DFT results

Task: estimate the r2SCAN+SOC result for Pt7Sb (Fm-3m).
Answer: ΔE_f -0.07 eV atom⁻¹

Q: What does GGA-PBEsol give for ordered Ga0.5Al0.5As0.5Sb0.5 (R3m) (uniaxially strained by -2% along [0001])?
A: The E_strain is 3.586 meV per atom and the uniaxial normal stress (compression negative) is -2.193 GPa.

Q: What does GGA-PBE give for Sn4Ni3Ir (R3m)?
A: The N(E) within ~0.2 eV of E_F is 0.465 states/eV per atom.

Task: estimate the GGA-PBE result for Li3AsTe4 (I-42m).
Answer: atomic volume 31.0 A^3/atom

Q: What does r²SCAN give for a freestanding sheet of MoS2 (-1.2% equibiaxial in-plane strain)?
A: The IP is 6.11 eV.

Q: What does LAK give for TiReS2Se2 (P-6m2) (-1.5% biaxial strain in the (0001) plane) (remark: doubtful)?
A: The net magnetic moment μ is 0.17 μ_B/atom.

Task: estimate the HSE result for pyrite-type RuS2 (Pa-3).
Answer: theoretical E_g^dir 1.972 eV
In the lab, it shows a smallest direct gap of 1.85 eV.

Task: estimate the GGA-PBE result for T′-CuLa2O4.
Answer: atomic volume 14.6 A^3/atom
In experiments on CuLa2O4 (Cmce), the volume is 13.63 Å³/atom (diffraction).